DFT results

Sn2Ni6Gd3 (space group Im-3m, #229) by r2SCAN -> E_form -0.41 eV/atom
GaPt3Y4 (space group Pm, #6), (101) face by r2SCAN -> surface energy σ 1.21 J/m²
RbK2SmV2O8 (space group P-3m1), ion: Cu, by: interstitial, directions: 1 by a learned potential (on structures that it relaxed and DFT didn't) -> MLIP migration barrier of interstitial Cu along the lowest-energy path 0.592 eV
Al4NiYGe2 (space group R-3m, #166) by r2SCAN -> incompressibility 95 GPa
RuZr3O (space group Cmcm, #63), P_i defect by r2SCAN (remark: with one O atom pushed out of its site) -> V(host + one P atom) − V(host) 24.7 Å^3
Cr2ThGe2C (space group P4/mmm, #123), (001) face by r2SCAN -> vacuum work function 2.64 eV
(H3O)2HfF6 (space group P-1), no spin by r²SCAN+rVV10 -> E_form -2.26 eV/atom
Pt7Na16GeH16F64 (space group C2/m, #12) by HSE06 -> theoretical band-gap energy 4.77 eV
alpha-SnSe (space group Pnma, #62) by DD-r²SCANH with spin-orbit coupling -> theoretical band-gap energy 1.10 eV; vs measured: band gap 0.99 eV (orthorhombic (GeS-type, Pnma), single crystal, 20 K, x-polarised optical absorption)
BiSbTe3 (space group R3m, #160) by r²SCAN+D4 -> interlayer slip barrier per unit area 2.36 meV/Å^2, interlayer sliding barrier (at the harder gap if there are two) 2.36 meV/Å^2
CuZn3InS5 (space group C2221) by r²SCAN+rVV10 -> crystal density 4.45 g/cm³, ΔE vs. competing phases 4 meV per atom, crystal binding energy relative to isolated atoms 3.55 eV/atom
Ba3ZnGe2 (space group P21/c) by r²SCAN+rVV10 -> E_form -0.57 eV/atom
MnPd3Cu4 (space group Pmm2), (010) surface by r2SCAN -> surface energy σ 1.66 J/m²
ordered Ba0.5Sr0.5La2O4 (space group Pmc21, #26) by DD-r²SCANH with spin-orbit coupling -> theoretical band-gap energy 5.50 eV
rock-salt MgS (space group Fm-3m) by RPA on RPBE's orbitals, for r²SCAN's lowest face -> RPA surface energy 0.57 J/m²
Mn2Er2O7 (space group Fd-3m, #227) by r2SCAN (remark: 4f moments left out) -> maximum local magnetic moment 2.57 Bohr magnetons, Js 0.59 T, ferromagnetic stabilization energy relative to the lowest competing magnetic order 1 meV per magnetic atom; vs measured: saturation moment per atom 1.718 μB (polycrystal, 2 K, magnetisation to 7 T)
Nb5Ru (space group Cmmm) by r2SCAN -> total magnetic moment per atom 0.00 μB per atom
CaTa4O11 (space group P6322) by HSE06 -> theoretical band-gap energy 5.15 eV; vs measured: band gap 4.5 eV (optical transmission)
Al3Mn (space group P-6m2, #187) by r2SCAN -> crystal density 3.77 g/cm³, ΔE vs. competing phases 66 meV per atom, crystal binding energy relative to isolated atoms 3.66 eV/atom, electronic density of states at the Fermi level N(EF) 0.33 per eV per atom; vs measured: Al3Mn (phase not stated): density 3.896 g/cm³ (X-ray)
Zr2Sc6O (space group P-3m1, #164) by r2SCAN -> mean atomic volume 21.5 A^3/atom
HgCuSe2 (space group I-42d, #122) by r²SCAN+rVV10 -> total magnetic moment per atom 0.00 μB per atom
Bi2ZnCa (space group I4/mmm, #139) by r²SCAN+rVV10 -> incompressibility 42 GPa
SnVRh2 (space group I4/mmm, #139) by r2SCAN -> lowest antisite pair formation energy 1.27 eV
Hg7Cd8OsTe8Se8 (space group P1) by r²SCAN+rVV10 -> incompressibility 46 GPa
BiTmO3 (space group Ibca, #73) by r2SCAN -> E_form -2.57 eV/atom
In8Se (space group I4/mmm) by r²SCAN+rVV10 -> total magnetic moment per atom 0.00 μB per atom
Ru2CeCP (space group Cmcm, #63) by r2SCAN -> incompressibility 189 GPa
Sn3CuK (space group I4mm, #107), NM calculation by r²SCAN+rVV10 -> mean atomic volume 25.8 A^3/atom
Ga8Cu7AgO16 (space group C2/m, #12), (010) face by r2SCAN -> surface energy σ 1.08 J/m²
Ho2Au3Al4Si2 (space group Cmmm) by r2SCAN -> shear modulus 50 GPa, Young's modulus of elasticity 132 GPa
Al2ZrGe (space group I4/mmm, #139) by PBEsol -> total magnetic moment per atom 0.00 μB per atom
La3BeInS7 (space group P63) by r2SCAN -> incompressibility 54 GPa